PBE+U predicts that Cs2TlNiF6 (Fm-3m) has an a-axis lattice constant of 9.006 Å.
PBE+D3(BJ) predicts that WMo3S8 (Imm2) (-2% biaxial strain in the (010) plane) has an a-axis lattice constant of 3.087 Å, a lattice parameter b of 24.33 Å, a length of lattice vector c of 5.347 Å, a ρ of 6.022 g/cm3, a mean nearest-neighbour distance of 2.388 Å and a shortest center-to-vertex distance in the S coordination polyhedron of 2.386 Å.
GGA-PBE predicts that NbMnB2 (Amm2) (no spin) has an a-axis lattice constant of 2.995 Å, a lattice parameter b of 3.198 Å, a length of lattice vector c of 8.221 Å, a ρ of 7.146 g/cm3 and a mean nearest-neighbour distance of 2.025 Å.
GGA-PBE predicts that ZrMoN2 (P-6m2) (-0.5% uniaxial strain along [1-100]) has an a-axis lattice constant of 2.994 Å, a length of lattice vector c of 5.662 Å, a ρ of 8.105 g/cm3, a mean nearest-neighbour distance of 2.194 Å, a shortest center-to-vertex distance in the N coordination polyhedron of 2.153 Å and a d_max from N to its first coordination shell of 2.571 Å.
r²SCAN+D3(BJ) gives W3MoS4Te4 (Pm) (+1% uniaxial strain along [010]) an a-axis lattice constant of 5.898 Å, a lattice parameter b of 3.372 Å, a length of lattice vector c of 13.48 Å, a ρ of 7.969 g/cm3, a mean nearest-neighbour distance of 2.548 Å and a shortest center-to-vertex distance in the Te coordination polyhedron of 2.699 Å.
GGA-PBE predicts that Mg7Ti (Fm-3m) has an a-axis lattice constant of 8.882 Å, a ρ of 2.066 g/cm3 and a mean nearest-neighbour distance of 3.140 Å.
GGA-PBE gives ilmenite MgTiO3 an a-axis lattice constant of 5.096 Å, a length of lattice vector c of 14.02 Å, a ρ of 3.797 g/cm3, a mean nearest-neighbour distance of 1.913 Å, a shortest center-to-vertex distance in the Ti coordination polyhedron of 1.875 Å and a d_max from Ti to its first coordination shell of 1.875 Å. Experimentally, MgTiO3 (R-3) has a = 5.052, c = 13.893 Å (ilmenite, 298 K) and a density of 3.85 g/cm³.
GGA-PBE gives HfMoN2 (P-3m1) an a-axis lattice constant of 2.961 Å, a length of lattice vector c of 5.798 Å, a ρ of 11.40 g/cm3, a mean nearest-neighbour distance of 2.229 Å, a shortest center-to-vertex distance in the N coordination polyhedron of 2.217 Å and a d_max from N to its first coordination shell of 2.266 Å.
LDA gives Cu2ZnGeTe4 (I-42m) an a-axis lattice constant of 5.914 Å, a length of lattice vector c of 11.72 Å, a ρ of 6.285 g/cm3, a mean nearest-neighbour distance of 2.525 Å, a shortest center-to-vertex distance in the Cu coordination polyhedron of 2.495 Å and a d_max from Cu to its first coordination shell of 2.495 Å. In experiments on it, a = 5.954 Å (reported as stannite, Cu/Zn disorder likely, X-ray diffraction) and the density is 6.067 g/cm³ (stannite, 300 K, X-ray).
GGA-PBE predicts that Co4MgGe (P-6m2) has an a-axis lattice constant of 4.140 Å, a length of lattice vector c of 4.908 Å, a ρ of 7.583 g/cm3, a mean nearest-neighbour distance of 2.404 Å, a shortest center-to-vertex distance in the Ge coordination polyhedron of 2.390 Å and a d_max from Ge to its first coordination shell of 2.682 Å.
GGA-PBE predicts that Si4Ge3C (P-43m) (+3% uniaxial strain along [111]) has an a-axis lattice constant of 5.321 Å, a ρ of 3.774 g/cm3, a mean nearest-neighbour distance of 2.173 Å, a shortest center-to-vertex distance in the Si coordination polyhedron of 2.034 Å, a d_max from Si to its first coordination shell of 2.078 Å and a ⟨ε⊥⟩ of -0.466 %.
GGA-PBE predicts that HfIr2NiSi4 (Pm) (-1.6% biaxial strain in the (010) plane) has an a-axis lattice constant of 4.927 Å, a lattice parameter b of 3.821 Å, a length of lattice vector c of 6.269 Å, a ρ of 10.48 g/cm3, a mean nearest-neighbour distance of 2.379 Å and a shortest center-to-vertex distance in the Hf coordination polyhedron of 2.589 Å.
GGA-PBEsol gives K2AgMnF6 (Fm-3m) an a-axis lattice constant of 8.495 Å, a ρ of 3.846 g/cm3 and a mean nearest-neighbour distance of 2.187 Å.
GGA-PBEsol gives tetragonal PbTiO3 (P4mm) (+0.8% uniaxial strain along [110]) an a-axis lattice constant of 3.893 Å, a length of lattice vector c of 4.140 Å, a ρ of 8.022 g/cm3, a mean nearest-neighbour distance of 2.004 Å, a shortest center-to-vertex distance in the Pb coordination polyhedron of 2.516 Å and a d_max from Pb to its first coordination shell of 2.798 Å. Measurements on unstrained PbTiO3 (P4mm) find a density of 7.94 g/cm³. Measurements on unstrained PbTiO3 (macedonite, tetragonal, P4mm) find a = 3.889 Å.
GGA-PBEsol predicts that Ba2CaWS6 (I4/m) has an a-axis lattice constant of 6.877 Å, a length of lattice vector c of 10.24 Å, a ρ of 4.737 g/cm3, a mean nearest-neighbour distance of 2.553 Å, a shortest center-to-vertex distance in the S coordination polyhedron of 2.357 Å and a d_max from S to its first coordination shell of 2.402 Å.
GGA-PBEsol gives hcp Co (+1.2% biaxial strain in the (0001) plane) an a-axis lattice constant of 2.484 Å, a length of lattice vector c of 3.935 Å, a ρ of 9.310 g/cm3, a mean nearest-neighbour distance of 2.435 Å, a shortest center-to-vertex distance in the Co coordination polyhedron of 2.435 Å and a d_max from Co to its first coordination shell of 2.484 Å. Measurements on unstrained Co (hcp, P63/mmc) find a = 2.5, c = 4.06 Å. Measurements on unstrained Co (hexagonal, P63/mmc) find a density of 8.9 g/cm³ (298 K).